First-principles data

LuGe (Cmcm)
functional: WC
remark: doubtful: it includes the strain energy of another functional's geometry
formation energy: -0.85 eV/atom

post-perovskite CaSnO3
functional: HSE06
calculated E_gap: 4.38 eV
lab value: CaSnO3 (Pnma): band gap 4.4 eV (powder, diffuse reflectance)